Computed values

Within MACE-MPA-0+D3(BJ) (machine-learned potential), LiBiZr2S6 in Pmm2 (remark: without LO-TO splitting) is found to have a highest-frequency Γ mode without LO–TO splitting of 393 cm⁻¹.
CoAs6Te2 in P-62m was studied in PBEsol, where its computed energy band gap equals 0.00 eV.
PbSi3C3Sn in No. 156 (under biaxial strain of +1.6% in the (0001) plane, other dimensions fixed) was studied in r2SCAN+rVV10, where its average nearest-neighbor distance equals 2.063 Å, its minimum first-shell distance around C equals 1.904 Å and its maximum distance from C to its first-shell neighbors equals 1.924 Å.
Within PBEsol, MoMnO4 in No. 65 (pressure: 5 GPa) is found to have a density of states within about 0.2 eV of the Fermi energy of 0.509 states/eV per atom, an electron spin polarization in an energy window around EF of -41.27 % and a maximum site-projected spin moment of 2.302 μ_B.
Within PET-MAD-S 1.6 (machine-learned potential), YGe3 in No. 63 is found to have an average volume per atom of 20.6 Å3/atom.
Within PBE, BiMnO3 in No. 146 (remark: not the ground state) is found to have a formation enthalpy of -1.36 eV atom⁻¹.
Within PBEsol, YAgGe in No. 189 (-3% strain along [11-20], no Poisson relaxation) is found to have an E_strained − E_unstrained of 9.750 meV atom⁻¹ and a longitudinal stress in uniaxial tension (+) or compression (−) of -5.320 GPa.
Within MS2, Ni2NBr in No. 156 is found to have a density of states within about 0.2 eV of the Fermi energy of 0.970 states/eV per atom.
Within LAK, ordered Hf0.25Zr0.75O2 in No. 47 (remark: doubtful: it includes the strain energy of another functional's geometry) is found to have a formation enthalpy of -3.82 eV atom⁻¹.
Within MACE-MPA-0+D3(BJ) (machine-learned potential), tetragonal SrSnO3 in No. 140 is found to have an average volume per atom of 13.4 Å3/atom. Experimentally, SrSnO3 (Pnma) has a volume of 13.07 Å³/atom (diffraction).
Within PBEsol, Ru3Pt in Pmm2 is found to have a lattice parameter along the a axis of 2.716 Å, a length of lattice vector b of 4.304 Å, a c-axis length of 4.697 Å, a mass density of 15.07 g/cc and an average nearest-neighbor distance of 2.652 Å.
Within EAM (force field), Cu in Fm-3m (+1% biaxial strain in the (001) plane) is found to have an E_strained − E_unstrained of 0.726 meV atom⁻¹ and a mean in-plane stress (negative in compression) of 0.947 GPa.